Calculated properties

Sc$_3$RuRh$_2$Ge$_3$ (Amm2), 99Ru Mössbauer spectrum; r2SCAN meta-GGA; isomer shift against Ru metal (Ru): -0.37 mm/s; quadrupole coupling (Ru): 0.54 mm/s; field gradient Vzz (Ru): 6.92 ×10²¹ V/m²; field gradient's asymmetry (Ru): 0.26
Rb$_2$Pd$_3$P$_2$ (C2); r²SCAN+rVV10; nearest neighbours (Pd–P): 2.27 Å; nearest neighbours (Rb–Pd): 3.25 Å
ScCoSn$_2$ (Cmcm); r2SCAN meta-GGA; field gradient Vzz (Sc): -1.82 ×10²¹ V/m²; field gradient's asymmetry (Sc): 0.76; quadrupole coupling size (Sc): 9.70 MHz; highest NQR line (Sc): 1.95 MHz; field gradient Vzz (Co): -3.95 ×10²¹ V/m²; field gradient's asymmetry (Co): 0.98
perovskite-type LuRh$_3$B; r2SCAN meta-GGA; volume: 14.2 Å³/atom; vs expt.: volume 14.16 Å³/atom (diffraction)